Calculated properties

(HF)3(NF3) [P1, No. 1] was studied in r2SCAN+D3, where its net magnetic moment equals 0.00 μB/atom. silver copper selenide (AgCuSe) [Cmcm, No. 63] was studied in hybrid DFT (HSE06), where its electronic permittivity equals 8.08, its lowest optical vibration at Γ equals 25 cm⁻¹ and its highest vibration at Γ, with the longitudinal shift equals 228 cm⁻¹. Within DFT (LDA), Nb3AsTeI5 [Pm, No. 6] is found to have a density of 5.95 g/cm³ and a states at Fermi level of 0.41 per eV per atom. LaScS3 [Pnma] was studied in DFT (r2SCAN), where its volume equals 22.9 Å³/atom. Within DFT (r2SCAN), cubic praseodymium orthoaluminate (remark: 4f moments left out) is found to have a net magnetic moment of 0.00 μB/atom. HfSnS3 [Pnma, No. 62] was studied in DFT (r2SCAN), where its volume equals 24.7 Å³/atom. Experimentally, it has a volume of 23.42 Å³/atom (diffraction). Within r2SCAN+rVV10, Li2TeCl6 [Pnnm, No. 58] is found to have a calculated band gap of 2.85 eV. Within DFT (r2SCAN), the (011) surface of Ho2ScTaO7 [Imma] is found to have a surface energy of 1.01 J/m2. Within DFT (r2SCAN), Tm2Ir3Al [P63/mmc, No. 194] is found to have a density of 15.10 g/cm³, an energy above competing phases of -34 meV/atom and a states at Fermi level of 0.40 per eV per atom. Ca2AgGa [Fm-3m, No. 225] was studied in DFT-PBE, where its formation energy equals -0.37 eV/atom. Within r2SCAN+D4, Li3BiSe2Br2 [P3m1, No. 156] is found to have a calculated band gap of 1.82 eV. Within DFT (r2SCAN), aluminium oxide hydroxide (AlO(OH)) [Pmn21, No. 31] is found to have a hydrostatic piezoelectric coefficient of 7.0 pC/N, a least principal strain coefficient in a field along the polar axis of -2.1 pC/N, a largest piezoelectric shear coefficient of 6.6 pC/N and a largest coupling of a shear thickness vibration of 7.4 %.